Calculations on thortveitite-type YPS (+0.75% biaxial strain in the (100) plane) with DFT-r2SCAN yield a first-shell O bond distance (max.) of 1.636 Å and a (100) out-of-plane strain of -0.622 %.
Calculations on zincblende aluminium arsenide (+2.4% shear strain between [001] and [110]) with MACE-MPA-0+D3(BJ) (machine-learned potential) yield a ΔE vs. the undeformed cell of 2.004 meV atom⁻¹ and a τ of 1.177 GPa.
Calculations on vacancy-ordered double perovskite cesium hexabromozirconate with N12 yield a volume of 38.2 Å³ per atom.
With DFT-r2SCAN, we obtain for triclinic trizinc divanadate (P$\bar{1}$) (at 15 GPa) a volume of 10.1 Å³ per atom.
Calculations on bcc molybdenum (+0.8% biaxial strain in the (110) plane) with DFT-r2SCAN yield a density of electronic states g(E) within roughly 0.2 eV on either side of the Fermi level of 0.572 states/eV per atom, a Fermi velocity averaged over the Fermi surface of 8.180 10⁵ m/s, a directionally averaged bare plasma frequency of 8.566 eV, a ρ$_{0λ}$ averaged over transport directions of 6.324 10⁻¹⁶ Ω m², a ΔE vs. the undeformed cell of 2.709 meV atom⁻¹ and a mean biaxial stress (tension positive) of 3.505 GPa. When Mo (Im-3m) is measured, the product of resistivity and mean free path is 6.2 10⁻¹⁶ Ω m² (film, 295 K, by Fuchs' model, Fuchs-Sondheimer fit of resistivity against thickness). When unstrained Mo (Im-3m) is measured, the plasma energy is 5.78 eV (from infrared Drude fit, optical).
Calculations on rhombohedral Al$_4$PSb$_3$ (R3m) with DFT-r2SCAN (remark: doubtful: two programs disagree under PBEsol) yield a cell parameter along the c axis of 41.69 Å.
With DFT-PBEsol, we obtain for orthorhombic MoPt (Amm2) a softest optical mode frequency at q = 0 (negative if unstable) of 117.3 1/cm.
Calculations on orthorhombic MoWO$_6$ (Cmm2) with r2SCAN+rVV10 (remark: doubtful: the cell and its end members may not have kept one structure) yield a ΔE$_{mix}$ vs. P$\bar{4}$21m WO$_3$ and P$\bar{4}$21m MoO$_3$ of 4.132 meV atom⁻¹.
With DFT-HSE06, we obtain for monoclinic Sn$_7$Ge$_6$PbSi$_2$ (Pm) a theoretical energy gap of 0.00 eV.
Calculations on orthorhombic RuGe (Pnma) (on the lattice of NiGe) with WC yield a density of electronic states g(E) within roughly 0.4 eV on either side of the Fermi level of 0.812 states/eV per atom.
Calculations on tetragonal WSiO$_4$ (I4$_1$md) with vdW-DF-C09 (remark: doubtful: it includes the strain energy of another functional's geometry) yield a formation enthalpy of -2.40 eV atom⁻¹.
Calculations on triclinic Sr$_3$Hf$_3$Sb$_2$P$_4$ (P$\bar{1}$) with MS0 yield a density of electronic states g(E) within roughly 0.4 eV on either side of the Fermi level of 0.179 states/eV per atom.
With DFT-r2SCAN, we obtain for tetragonal CaMg$_6$Y (P4/mmm) a volume of 26.2 Å³ per atom.
Calculations on cubic Cu$_7$Ga (Fm$\bar{3}$m) with HSE12s yield a theoretical energy gap of 0.00 eV.
Calculations on tetragonal Pt$_3$Pd (I4/mmm) (+3% biaxial strain in the (001) plane) with DFT-r2SCAN (remark: without LO-TO splitting) yield a highest phonon wavenumber at q = 0 (without LO–TO splitting) of 197 1/cm.
With DFT-PBEsol, we obtain for orthorhombic ZrTi$_3$N$_2$ (Imma) (at 8 GPa) a theoretical energy gap of 0.00 eV.
With SG4, we obtain for cubic NiLa$_3$O (Pm$\bar{3}$m) a volume of 23.2 Å³ per atom.
Calculations on VRh3 (Pm-3m) (-1.5% uniaxial strain along [111]) with HSE12 yield a volume of 13.0 Å³ per atom. Experimentally, unstrained VRh3 (Pm-3m) has a volume of 13.55 Å³/atom (diffraction).
With optB86b-vdW, we obtain for hexagonal Ir$_5$In (P$\bar{6}$2m) (remark: without LO-TO splitting) a highest phonon wavenumber at q = 0 (without LO–TO splitting) of 198 1/cm.
Calculations on tetragonal Cs$_2$PbBr$_2$ClI (I4mm) with DFT (LDA) (remark: doubtful) yield an average high-frequency dielectric constant of 3.829 and a n$_∞$ (orientational average) of 1.957.
With DFT-r2SCAN, we obtain for monoclinic Cd$_2$SbAsS$_4$Br$_2$ (Cm) an average high-frequency dielectric constant of 7.330 and a n$_∞$ (orientational average) of 2.707.
With DFT-r2SCAN, we obtain for orthorhombic Y$_2$Zn$_2$Al$_4$SiGe (Amm2) a formation enthalpy of -0.41 eV atom⁻¹.
With MACE-MPA-0 (machine-learned potential), we obtain for cubic inverse perovskite Ca$_3$GeO a volume of 21.9 Å³ per atom. Experiment gives it a volume of 21.14 Å³/atom (diffraction).
Calculations on monoclinic Cu$_2$Al$_2$Se$_3$Te (C2) with PET-MAD-S 1.6 (machine-learned potential) (remark: without LO-TO splitting) yield a highest phonon wavenumber at q = 0 (without LO–TO splitting) of 350 1/cm.
With r2SCAN+SOC, we obtain for AgSn4 (Ccce) a volume of 25.7 Å³ per atom.
Calculations on trigonal Pb$_2$SeTe (P3m1) (at 0.5 GPa) with HISS yield a volume of 38.6 Å³ per atom.
With CAM-B3LYP, we obtain for rhombohedral SrBi$_2$O$_4$ (R$\bar{3}$m) (+3% uniaxial strain along [11-20]) a theoretical energy gap of 5.69 eV.
With SevenNet-0 (machine-learned potential), we obtain for Zr3FeRh2 (P4/mmm) (remark: doubtful: it relaxed to a cell whose proportions differ from the given one's by over 8%) an elastic tensor component C$_{44}$ of 31.93 GPa, a Poisson's ratio (Hill) of 0.429, a longitudinal wave speed c$_L$ in a polycrystal of 4.721 km/s, a polycrystalline transverse sound velocity of 1.668 km/s and an elastic Debye temperature θ$_D$ of 218.6 K.
Calculations on hexagonal SrCu$_3$Ag$_2$ (P6/mmm) with OFR2 yield a volume of 17.7 Å³ per atom.
With r2SCAN+SOC, we obtain for SrLiAs (P-6m2) an electron effective mass m* of 0.78 m0.
With HISS+SOC, we obtain for HgZn4SeTe4 (R3m) a theoretical minimum vertical band gap of 0.754 eV.
Calculations on rhombohedral GdGa$_3$O$_6$ (R3) (-2.4% uniaxial strain along [0001]) with PBEsol+SOC yield a magnetic moment per atom of 0.70 Bohr magnetons per atom.